Calculated properties

Compound	Space group	Case	Theory	Volume [Å³ per atom]	measured
trigonal Co2Al3 intermetallic	P-3m1, #164	(11-20)-plane biaxial strain: -1%	PBEsol	13.1	-
cubic Cs2SiH6	Fm-3m, #225	+2% strain applied along the [001] axis	r2SCAN	17.3	-
cubic CaSiO3 perovskite	-	under 6 GPa pressure	CHGNet 0.3.0+D3(BJ) (machine-learned potential)	8.9	CaSiO3 (P-1) at ambient pressure: volume = 13.23 Å³/atom (diffraction)
orthorhombic ScAgHfS4 (scandium silver hafnium sulfide)	Imma, #74	-2% strain applied along the [010] axis	HSE06	21.8	-